PET-OMAD-S (machine-learned potential) run on Nb1 O5 Ta1 in Pmm2, uniaxial [001] strain of -1% finished: atomic volume = 13.7 Å³/atom
PBEsol run on Co1 Cu2 Ni1 in I4̄m2 finished: ΔE_f = 0.12 eV per atom
MACE-MPA-0 (machine-learned potential) run on Co2 O3 S3 Y2 in P4̄m2 finished: atomic volume = 16.1 Å³/atom
PBE run on Ba4HfZrTi2O12 in Amm2, +2% biaxial strain in the (100) plane, other dimensions held (remark: doubtful) finished: harmonic average of the effective mass of holes over crystal directions = 1.421 m_0, strain energy per atom = 10.12 meV atom⁻¹
r2SCAN run on Be1 S1 Te1 Zn1 in Cm, under biaxial strain of -1.6% in the (001) plane finished: calculated band gap = 1.83 eV
PBEsol run on Cd2 Mg1 Se1 Te2 in Cm, +3% strain along [010], no Poisson relaxation finished: strain energy per atom = 5.209 meV atom⁻¹, uniaxial stress σ (positive in tension) = 1.861 GPa
WC run on ZnCdV2O7 in C2/m, C2 order with 67% unlike pairs finished: calculated band gap = 2.08 eV
PET-OMat-S (machine-learned potential) run on Cu1 S1 Sc1 Te1 in Pmm2, uniaxial [001] strain of -1% (remark: without LO-TO splitting) finished: highest optical phonon frequency at Γ = 374 cm^-1
HSE06@PBE run on Al2 As1 Ga2 P3 in Cm, uniaxial [001] strain of +0.5% finished: calculated minimum vertical band gap = 1.940 eV
PBE+D3(BJ) run on AlGaAsP in Pmm2, -2.4% biaxial strain in the (010) plane finished: harmonic average of the effective mass of holes over crystal directions = 0.236 m_0
r²SCAN0 run on KScSn2O6 in Amm2 finished: calculated minimum vertical band gap = 5.042 eV
LDA run on Mo1 Nb2 Re1 S8 in Pmm2, uniaxial [100] strain of -1.6% finished: DOS near E_F (about ±0.4 eV) = 0.250 states/eV per atom
PBEsol run on Hf1 Nb1 Si8 Ti2 in Amm2, under biaxial strain of +1.5% in the (001) plane finished: DOS near E_F (about ±0.4 eV) = 0.347 states/eV per atom, strain energy per atom = 6.727 meV atom⁻¹, mean in-plane normal stress in the tension-positive convention = 4.776 GPa
PBEsol run on Al1 As2 Ga3 P1 Sb1 in Pm (remark: doubtful) finished: harmonic average of the effective mass of holes over crystal directions = 0.291 m_0
r2SCAN run on O9 Pb2 Sn1 Ti3 in P3̄m1 finished: harmonic average of the effective mass of holes over crystal directions = 0.450 m_0
LDA run on Pb4 S3 Sn1 Te2 in I4mm, uniaxial [110] strain of +1% finished: atomic volume = 28.1 Å³/atom
r2SCAN run on Au2 Cu1 In1 Sn1 in P3m1, under biaxial strain of -1.5% in the (112̄0) plane finished: a-axis length = 4.514 Å, c = 5.502 Å, crystal density = 11.60 g/cc, mean nearest-neighbour distance = 2.705 Å, d_min(In–first shell) = 2.730 Å, d_max from In to its first coordination shell = 3.288 Å
r2SCAN run on Hg1 S1 Te4 in Pmmn (remark: doubtful) finished: ΔE_f = 0.16 eV per atom
GW (G0W0 from PBE) run on I1 Li1 O3 in P6₃, uniaxial [0001] strain of +3% finished: calculated band gap = 5.06 eV [experiment: unstrained I1 Li1 O3 (P63): band gap 4.37 eV (298 K)]
PBEsol run on Al1 Ga1 O4 Zn1 in Imma finished: calculated band gap = 3.14 eV
SCAN run on Se in P3₁21 (remark: doubtful: it relaxed to a cell whose proportions differ from the given one's by over 8%) finished: harmonic average of the effective mass of holes over crystal directions = 0.454 m_0 [experiment: hole mass 1.4 m_e (trigonal, density-of-states)]
PET-OMAD-S+D3(BJ) (machine-learned potential) run on Hf1 O6 Si2 in C222, under 4 GPa finished: atomic volume = 16.1 Å³/atom
PBEsol run on Au1 Li2 Sn1 in F4̄3m, under 1.5 GPa finished: a-axis length = 6.405 Å, crystal density = 8.330 g/cc, mean nearest-neighbour distance = 2.774 Å, d_min(Au–first shell) = 2.774 Å, d_max from Au to its first coordination shell = 2.774 Å, volume strain ε_V = -2.128 % [experiment: Au1 Li2 Sn1 (F-43m) at ambient pressure: a = 6.438 Å (diffraction)]
r²SCAN+rVV10 run on rhombohedral Sb₂Se₃ finished: calculated band gap = 0.15 eV [experiment: Sb2Se3 (phase not stated): band gap 1.2 eV (direct, approximate)]
PBE run on Sc3NbN4 in Pm-3m finished: atomic volume = 11.1 Å³/atom
HSE06@PBE run on CdZn3S3Se in Pm, +0.5% biaxial strain in the (001) plane finished: calculated minimum vertical band gap = 2.692 eV
PW91 run on As1 Hg2 I1 in P3m1 finished: ΔE_f = -0.12 eV per atom
LDA run on Ag1 Re4 in I4/mmm finished: DOS near E_F (about ±0.2 eV) = 1.006 states/eV per atom
MACE-MPA-0 (machine-learned potential) run on Ge1 O8 Si3 in P2 finished: atomic volume = 8.3 Å³/atom
PBE+D3 run on rock salt CaTe finished: atomic volume = 31.8 Å³/atom [experiment: volume 31.93 Å³/atom (diffraction)]
r2SCAN run on Hg1 Mg3 S2 Se2 in P3m1, under biaxial strain of -1% in the (112̄0) plane finished: strain energy per atom = 1.253 meV atom⁻¹, mean in-plane normal stress in the tension-positive convention = -0.763 GPa
GW (G0W0 from PBE) run on Be2C in Fm-3m, +3% uniaxial strain along [110], other dimensions held finished: calculated band gap = 1.67 eV